DFT results

| crystal | space group | system | experiment | method | remark | result |
|---|---|---|---|---|---|---|
| silicon diselenide | P2₁/c | As on the Se site (AsSe) | - | r2SCAN+rVV10, against HSE06's band edges | - | distance of the deepest charge transition level from the closer band edge 1.60 eV; donor level below the CBM 2.67 eV; acceptor ionization energy ΔE_A from the valence band edge 1.64 eV; classical energy barrier to non-radiative capture at the defect 1.65 eV; acceptor-related emission peak energy 1.36 eV |
| CaNiGe2 | Cmcm | - | - | DFT-PBEsol | - | elastic shear modulus 41 GPa; elastic modulus (E) 105 GPa |
| KSbO₂ | C2/c | - | - | DFT-HSE06 | - | theoretical lowest direct bandgap 2.81 eV |
| In₃₁TcTe₁₆S₃₂ | P1 | - | - | r2SCAN+rVV10 | - | ρ_calc 4.52 g/cc; energy relative to the most stable decomposition products 69 meV per atom; cohesive energy of the solid 3.43 eV atom⁻¹ |
| Hf₅Sn₃ | P6₃/mcm | (0001) face | - | DFT-r2SCAN | - | adsorption energy of intact CH₄ (r²SCAN) -0.31 eV |
| Ba₂Cu₂Ga | R3̄m | - | - | DFT-r2SCAN | the magnetic order is undecided | net magnetic moment μ 0.07 μB/atom |
| Ru₂Ir | Cmcm | - | - | r2SCAN+rVV10 | - | equilibrium crystal shape (ECS) elongation 1.02; degree of flatness of the equilibrium particle shape 1.03; surface energy weighted by Wulff facet area fractions 3.51 J/m²; formation energy at a particle size of 5 nm 0.320 eV atom⁻¹; Wulff shape sphericity Ψ 0.95 |
| A15 Nb₃Te | - | (110) face | - | DFT-r2SCAN | - | vacuum work function 3.91 eV |
| B20 cobalt monosilicide | P2₁3 | - | - | DFT-r2SCAN | - | cell volume per atom 10.5 Å³ per atom |
| La₇YAl₈O₂₄ | Pm3̄m | - | - | DFT-HSE06 | - | theoretical E_g 4.81 eV |
| realgar (tetraarsenic tetrasulfide) | - | (110) face | - | r2SCAN+rVV10 | - | surface energy per unit area 0.18 J/m² |
| Nb3Se4S2 | C2/m | - | - | r2SCAN+rVV10 | - | formation energy from the elements -1.04 eV atom⁻¹ |
| cubic magnesium nitride | - | - | density 2.712 g/cm³ (298 K), cohesive energy 439.58 kcal/mol (0 K) | DFT-r2SCAN | - | ρ_calc 2.75 g/cc; energy relative to the most stable decomposition products -374 meV per atom; cohesive energy of the solid 3.88 eV atom⁻¹ |
| Mg₂InSbN₄ | Pc | - | - | r2SCAN+rVV10 | - | ρ_calc 5.11 g/cc; energy relative to the most stable decomposition products 0 meV per atom; cohesive energy of the solid 4.02 eV atom⁻¹ |
| ZrAl₄C₄ | P3̄m1 | Ni interstitial defect (Niᵢ) | - | DFT-r2SCAN | - | binding energy of an extra nickel atom to the host lattice -1.56 eV; ΔV on adding one Ni atom 5.1 Å³; Ni-induced change in net cell magnetic moment (one atom added) 0.00 Bohr magnetons |
| SrZn₂O₃ | Immm | - | - | an optimally tuned hybrid (PBE-based, with a spin-orbit correction) | - | theoretical smallest vertical gap minus fundamental gap at the optimally tuned hybrid level 0.64 eV |
| LiMgBN₂ | I4̄m2 | - | - | DFT-HSE06 | - | theoretical E_g 3.84 eV |
| Be₂SnSiAs₄ | I4̄ | - | - | DFT-r2SCAN | - | formation energy from the elements -0.26 eV atom⁻¹ |
| Sc₂Pt₉Sb | P4/mmm | - | - | r2SCAN+rVV10 | - | formation energy from the elements -0.82 eV atom⁻¹ |
| TlBiO₃ | R3c | (101̄0) face | - | DFT-r2SCAN | from the mean of two faces 0.5 eV apart | electron affinity (semilocal DFT) 4.09 eV; ionization potential (semilocal DFT) 6.11 eV |
| Cu2ZnSnSe4 | I-42m | (110) surface | - | r2SCAN+rVV10 | - | surface energy per unit area 0.59 J/m² |
| cadmium cyanamide | R3̄m | - | volume 13.10 Å³/atom (diffraction) | B3LYP | - | cell volume per atom 13.8 Å³ per atom |
| YZrFe₄ | F4̄3m | - | - | DFT-r2SCAN | - | formation energy from the elements -0.08 eV atom⁻¹ |
| strontium orthosilicate | Pnma | (100) face | - | DFT-r2SCAN | - | surface energy per unit area 1.02 J/m² |